Computed values

At the vdW-DF level, ScGe2SbSe5 [P3m1] shows a ΔH_f of -0.7 eV/atom.

At the DFT (LDA) level, W3Mo3Co7 [R3m] shows a ΔH_f of -0.1 eV/atom.

At the DFT-PBE level, Sr2TiZrO6 [P4/mmm] shows a ΔH_f of -3.2 eV/atom.

According to MACE-MPA-0 (machine-learned potential), CaSi [F-43m] has a ΔH_f of 0.7 eV/atom. As measured, CaSi (Cmcm) has a formation enthalpy of -99.2 kJ/mol, or -0.514 eV per atom (give or take 0.023, at 298 K, from vapour pressures by Knudsen effusion).

According to r2SCAN+rVV10, Zr2CS2 [I4/mmm] has a ΔH_f of -1.1 eV/atom.

According to PET-OMat-S+D3(BJ) (machine-learned potential), Na5SrCaP3 [I-4m2] has a ΔH_f of -0.6 eV/atom.

At the PBE+U level, SrCo2Ti2O8 [R-3] shows a ΔH_f of -2.6 eV/atom.

According to DFT-PBE, Ba2TiPbO6 [Amm2] has a ΔH_f of -2.4 eV/atom.

At the DFT (LDA) level, AlBN2 [Pmm2] (remark: doubtful: it includes the strain energy of another functional's geometry) shows a ΔH_f of -1.1 eV/atom.

According to DFT (LDA), CuSnO2 [P4mm] has a ΔH_f of -1.1 eV/atom.

At the PW91 level, 15R-SiC (remark: doubtful: it includes the strain energy of another functional's geometry) shows a ΔH_f of -0.3 eV/atom. Measurements on SiC (R3m) find a formation enthalpy of -65.6 kJ/mol (15R, 298 K).

At the DFT-r2SCAN level, K2OsI5Br [I4mm] (remark: doubtful: it includes the strain energy of another functional's geometry) shows a ΔH_f of -0.9 eV/atom.

At the SevenNet-l3i5 (machine-learned potential) level, NaGaOS [P3m1] shows a ΔH_f of -0.9 eV/atom.

At the DFT-PBEsol level, a two-dimensional (2D) nanosheet of ZnSiS3 shows a ΔH_f of -0.5 eV/atom.

At the MACE-MPA-0 (machine-learned potential) level, Sn7S2Se5 [R-3m] shows a ΔH_f of -0.4 eV/atom.

At the PET-MAD-S 1.6+D3(BJ) (machine-learned potential) level, BiAsN2F2 [C2/c] shows a ΔH_f of -0.7 eV/atom.

According to DFT-PBE, Nb2S5 [I4/mmm] has a ΔH_f of -0.5 eV/atom.

According to MACE-MPA-0 (machine-learned potential), LaYTi2O6 [P4/mmm] has a ΔH_f of -3.2 eV/atom.

According to PBE+U, Gd2ReC2 [Pnma] has a ΔH_f of -0.3 eV/atom.

At the DFT (LDA) level, GeC [P63/mmc] shows a ΔH_f of 0.9 eV/atom.

At the PBE+D3(BJ) level, VSn2S2Se4 [C2/m] shows a ΔH_f of -0.5 eV/atom.

According to DFT-r2SCAN, Ge2Sc2SeTe4 [Cm] has a ΔH_f of -0.8 eV/atom.

At the DFT-r2SCAN level, BaSrZrSnO6 [F-43m] shows a ΔH_f of -3.1 eV/atom.

According to DFT-PBE, LiAlPI [P6_3mc] (remark: doubtful: it includes the strain energy of another functional's geometry) has a ΔH_f of -0.2 eV/atom.

At the PET-OMat-S (machine-learned potential) level, MnZn3 [P-6m2] (remark: not the ground state) shows a ΔH_f of 0.0 eV/atom.

At the DFT-PBEsol level, Ca6SiGeO2 [Imm2] (remark: doubtful: it includes the strain energy of another functional's geometry) shows a ΔH_f of -1.6 eV/atom.

At the DFT-PBE level, CsCl-type LiAu [Pm-3m] shows a ΔH_f of -0.5 eV/atom.

At the DFT (LDA) level, CoNi3Sn4 [R3] shows a ΔH_f of -0.1 eV/atom.

At the DFT-PBE level, Ta2NbC3 [I4/mmm] shows a ΔH_f of -0.6 eV/atom.

At the WC level, Al3Cu2 [P-3m1] (remark: doubtful: it includes the strain energy of another functional's geometry) shows a ΔH_f of -0.2 eV/atom.

At the r2SCAN+D3(BJ) level, InSbSe3 [R3m] shows a ΔH_f of -0.5 eV/atom.

According to PET-MAD-S 1.6 (machine-learned potential), Ge2Bi2S5 [Cm] has a ΔH_f of -0.3 eV/atom.